At the MACE-MPA-0+D3(BJ) (machine-learned potential) level, rhombohedral YLuO3 (space group R3c) shows a formation energy from the elements of -3.84 eV/atom.
At the PET-OMat-S+D3(BJ) (machine-learned potential) level, a nanosheet of hexagonal indium monotelluride (InTe) (space group P6_3/mmc) (1 monolayer) shows a formation energy from the elements of -0.21 eV/atom.
At the GGA-PBE level, cubic AuGaAl (space group F-43m) shows a formation energy from the elements of -0.33 eV/atom.
According to GGA-PBEsol, TaNbWVO8 (space group Pm) (remark: doubtful: it includes the strain energy of another functional's geometry) has a formation energy from the elements of -2.38 eV/atom.
At the PW91 level, orthorhombic Ti4NbN5 (space group Immm) (remark: doubtful: it includes the strain energy of another functional's geometry) shows a formation energy from the elements of -1.85 eV/atom.
According to WC, HfZr5CN5 (space group Cm) (remark: doubtful: it includes the strain energy of another functional's geometry) has a formation energy from the elements of -2.00 eV/atom.
At the SevenNet-0 (machine-learned potential) level, monoclinic Al12P9SbAs2 (space group Cm) shows a formation energy from the elements of -0.57 eV/atom.
According to r2SCAN+rVV10, alpha-Ga2O3 (space group R-3c) (remark: doubtful: it includes the strain energy of another functional's geometry) has a formation energy from the elements of -2.17 eV/atom. Experiment gives Ga2O3 (C2/m) a formation enthalpy of -1080 kJ/mol (298 K).
According to PET-OMAD-S (machine-learned potential), orthorhombic TiNbSi4 (space group F222) has a formation energy from the elements of -0.67 eV/atom.
According to r2SCAN+SOC, orthorhombic HfZrN (space group Pmn2_1) (remark: doubtful: it includes the strain energy of another functional's geometry) has a formation energy from the elements of -1.37 eV/atom.
According to r2SCAN+D3(BJ), monoclinic InAlSe3 (space group Cc) (remark: doubtful: it includes the strain energy of another functional's geometry) has a formation energy from the elements of -0.83 eV/atom.
According to DFT-LDA, rhombohedral AgGaSbCl (space group R3m) has a formation energy from the elements of -0.31 eV/atom.
At the PW91 level, monoclinic Cu2GeS3 (space group Cc) (remark: doubtful: it includes the strain energy of another functional's geometry) shows a formation energy from the elements of -0.33 eV/atom. Measurements on it find a formation enthalpy of -213.7 kJ/mol, or -0.3691 eV/atom (298 K, EMF with Cu4RbCl3I2 solid electrolyte).
According to r2SCAN+rVV10, LiPd2Sn (space group Fm-3m) (remark: doubtful: it includes the strain energy of another functional's geometry) has a formation energy from the elements of -0.65 eV/atom.
According to GGA-PBE, cubic Si4GeC3 (space group P-43m) has a formation energy from the elements of 0.21 eV/atom.
At the r²SCAN level, orthorhombic NaLi2S3 (space group Amm2) (remark: doubtful: it includes the strain energy of another functional's geometry) shows a formation energy from the elements of -1.01 eV/atom.
At the PET-MAD-S 1.6 (machine-learned potential) level, Y4P2Se3 (space group P-6m2) shows a formation energy from the elements of -1.63 eV/atom.
According to r2SCAN+rVV10, monoclinic TiTa2Al9 (space group C2/m) (remark: doubtful: it includes the strain energy of another functional's geometry) has a formation energy from the elements of -0.40 eV/atom.
At the GGA-PBEsol level, orthorhombic ZrTiSi2 (space group Pmn2_1) (remark: doubtful: it includes the strain energy of another functional's geometry) shows a formation energy from the elements of -0.92 eV/atom.
At the DFT-LDA level, a nanosheet of tetragonal ScPd5I2 (space group I4/mmm) (1 monolayer) shows a formation energy from the elements of -0.64 eV/atom.
At the SevenNet-0 (machine-learned potential) level, RuCoSi2 (space group P4/mmm) shows a formation energy from the elements of -0.49 eV/atom.
At the GGA-PBE level, monoclinic W2MoSi6 (space group C2/m) shows a formation energy from the elements of -0.38 eV/atom.
According to GGA-PBEsol, tetragonal SrCu2Sb2 (space group P4/nmm) has a formation energy from the elements of -0.46 eV/atom.
According to r2SCAN+rVV10, CdI2-type hafnium disulfide has a formation energy from the elements of -1.88 eV/atom.
According to GGA-PBEsol, rhombohedral TiBiRu2O6 (space group R3) has a formation energy from the elements of -1.43 eV/atom.
According to DFT-LDA, monoclinic TaNbW2 (space group C2/c) (remark: doubtful: it includes the strain energy of another functional's geometry) has a formation energy from the elements of -0.04 eV/atom.
At the GGA-PBE level, beta-tin nitride (remark: doubtful: it includes the strain energy of another functional's geometry) shows a formation energy from the elements of 0.33 eV/atom.
According to GGA-PBEsol, monoclinic Y9Sc2InN12 (space group C2/m) (remark: doubtful: it includes the strain energy of another functional's geometry) has a formation energy from the elements of -1.71 eV/atom.
At the GGA-PBEsol level, In3GaAs2Sb2 (space group P3m1) (remark: doubtful: it includes the strain energy of another functional's geometry) shows a formation energy from the elements of -0.13 eV/atom.
At the DFT-LDA level, monoclinic ZrSn3S8 (space group C2/m) (remark: doubtful: it includes the strain energy of another functional's geometry) shows a formation energy from the elements of -0.76 eV/atom.
According to PBE+D3(BJ), monoclinic Ga3PAsSb (space group Cm) (remark: doubtful: it includes the strain energy of another functional's geometry) has a formation energy from the elements of -0.24 eV/atom.
According to GGA-PBEsol, LaMnSi (space group P4/nmm) has a formation energy from the elements of -0.51 eV/atom.